{"formula": "WC-type ZrSe", "xc": "r2SCAN", "volume per atom [Å³/atom]": 20.1}
{"formula": "zircon-type LaVO4", "xc": "r2SCAN", "volume per atom [Å³/atom]": 15.2, "measured": "LaVO4 (P21/c): volume 13.91 Å³/atom (diffraction)"}
{"formula": "Ba2Ag", "sg": "I4/mmm, no. 139", "xc": "r2SCAN+rVV10", "volume per atom [Å³/atom]": 42.5}
{"formula": "CuGeAsTe", "sg": "R3m, no. 160", "xc": "r2SCAN+rVV10", "volume per atom [Å³/atom]": 24.2}
{"formula": "Ba3SrZn2", "sg": "P4mm, no. 99", "xc": "r2SCAN+rVV10", "volume per atom [Å³/atom]": 41.1}
{"formula": "CuGaxB1−xS2 (x = 0.375)", "sg": "I-42d, no. 122", "case": "random solid solution", "xc": "r2SCAN", "volume per atom [Å³/atom]": 15.7}
{"formula": "Ba6RhIn", "sg": "C2/m, no. 12", "xc": "r2SCAN+rVV10", "volume per atom [Å³/atom]": 51.5}
{"formula": "W(Te1−xSx)2 (x = 0.0335)", "sg": "P63/mmc, no. 194", "case": "random solid solution", "xc": "r2SCAN+rVV10", "volume per atom [Å³/atom]": 25.5}